Na2UMo2O10 (P212121): theory against experiment

Volume: calculated: r2SCAN meta-GGA 16.47 Å³/atom | experiment: 16.39 Å³/atom (diffraction)